compound & symmetry & case & theory & result & experiment \\
\hline
tetragonal Ba2HfS4 & I4/mmm, tetragonal & - & r2SCAN+rVV10 with independent particles and HSE06's gap & high-frequency dielectric constant ε∞ in the independent-particle approximation 6.11; variation of the optical absorption onset with polarisation 0.93 eV; theoretical maximum solar cell efficiency for a film 500 nm thick 17.1 %; absorption coefficient at 589 nm 1.49 per μm & - \\
trigonal SrGaGeH & P3m1, trigonal & - & r2SCAN with independent particles and r2SCAN's gap & high-frequency dielectric constant ε∞ in the independent-particle approximation 13.55; variation of the optical absorption onset with polarisation 0.54 eV & - \\
rhombohedral Rb2Na2BaP2 & R-3m, rhombohedral & - & r2SCAN+rVV10 with independent particles and HSE06's gap & high-frequency dielectric constant ε∞ in the independent-particle approximation 7.84; variation of the optical absorption onset with polarisation 0.33 eV; absorption coefficient at 589 nm 10.56 per μm & - \\
KInTe2 & I4/mcm & gap: own, wavelength: 589, thickness: 500 & r2SCAN+rVV10 with independent particles and r2SCAN+rVV10's gap & high-frequency dielectric constant ε∞ in the independent-particle approximation 7.62 & - \\
tetragonal Ba2UO2Br2F4 & I4/mmm, tetragonal & gap: HSE06, wavelength: 318, thickness: 500 & r2SCAN with independent particles and HSE06's gap & high-frequency dielectric constant ε∞ in the independent-particle approximation 2.96 & - \\
monoclinic ordered K1.5Na0.5AuAs & P21/m, monoclinic & gap: HSE06, wavelength: 1550, thickness: 500 & r2SCAN+rVV10 with independent particles and HSE06's gap & high-frequency dielectric constant ε∞ in the independent-particle approximation 8.00 & - \\
Ba7Be2O6Te3 & R-3m & - & r2SCAN with independent particles and HSE06's gap & high-frequency dielectric constant ε∞ in the independent-particle approximation 4.24; νd 12.9; variation of the optical absorption onset with polarisation 0.01 eV; absorption coefficient at 589 nm 0.00 per μm & - \\
orthorhombic BaTa2S4 & Pmm2, orthorhombic & - & r2SCAN+rVV10 with independent particles and HSE06's gap & high-frequency dielectric constant ε∞ in the independent-particle approximation 10.60; variation of the optical absorption onset with polarisation 0.12 eV; theoretical maximum solar cell efficiency for a film 500 nm thick 21.4 %; absorption coefficient at 589 nm 25.82 per μm & - \\
monoclinic Na3Hg6Sn4F23 & Cm, monoclinic & - & r2SCAN with independent particles and HSE06's gap & high-frequency dielectric constant ε∞ in the independent-particle approximation 3.01; variation of the optical absorption onset with polarisation 0.05 eV; theoretical maximum solar cell efficiency for a film 500 nm thick 0.8 %; absorption coefficient at 589 nm 0.00 per μm & - \\
rhombohedral Na4BaP2 & R-3m, rhombohedral & - & r2SCAN+rVV10 with independent particles and HSE06's gap & high-frequency dielectric constant ε∞ in the independent-particle approximation 7.06; variation of the optical absorption onset with polarisation 0.05 eV; absorption coefficient at 589 nm 5.47 per μm & - \\
orthorhombic Na5MgSnSb & Pmmn, orthorhombic & - & r2SCAN+rVV10 with independent particles and r2SCAN+rVV10's gap & high-frequency dielectric constant ε∞ in the independent-particle approximation 11.74; variation of the optical absorption onset with polarisation 0.54 eV & - \\
β-GaS & P63/mmc & - & r2SCAN+rVV10 with independent particles and HSE06's gap & high-frequency dielectric constant ε∞ in the independent-particle approximation 6.21; variation of the optical absorption onset with polarisation 0.87 eV; theoretical maximum solar cell efficiency for a film 500 nm thick 4.9 %; absorption coefficient at 589 nm 0.00 per μm & electronic permittivity 6.54 (beta, hexagonal layered, single crystal, in the basal plane, 300 K, refractive index dispersion from transmission and reflection) \\